Calculated properties

## Be2Si2PAs3 (space group C2, No. 5)
DFT (r2SCAN) results
V/N: 18.3 Å³ per atom

## orthorhombic MoB, +0.5% biaxial strain in the (010) plane
OFR2 results
V/N: 10.3 Å³ per atom
expt.: unstrained MoB (I41/amd): volume 10.23 Å³/atom (diffraction)

## Al3PAs2 (space group I-4m2, No. 119)
r2SCAN+D3(BJ) results
V/N: 21.8 Å³ per atom

## SnGe5Si2 (space group Pmm2, No. 25)
hybrid DFT (HSE06) results
V/N: 23.5 Å³ per atom

## NaLiZrSe3 (space group C2/m, No. 12), -1.6% biaxial strain in the (001) plane
hybrid DFT (HSE06) results
V/N: 21.9 Å³ per atom

## Mg3Zn3S2Se4 (space group Cm, No. 8)
MACE-MPA-0 (machine-learned potential) results
V/N: 24.2 Å³ per atom

## Al3GaGeSb2Te (space group Cm, No. 8)
r2SCAN+D3(BJ) results
V/N: 27.6 Å³ per atom

## Pd5Sn (space group C2/m, No. 12), +3% biaxial strain in the (010) plane
DFT (r2SCAN) results
V/N: 15.8 Å³ per atom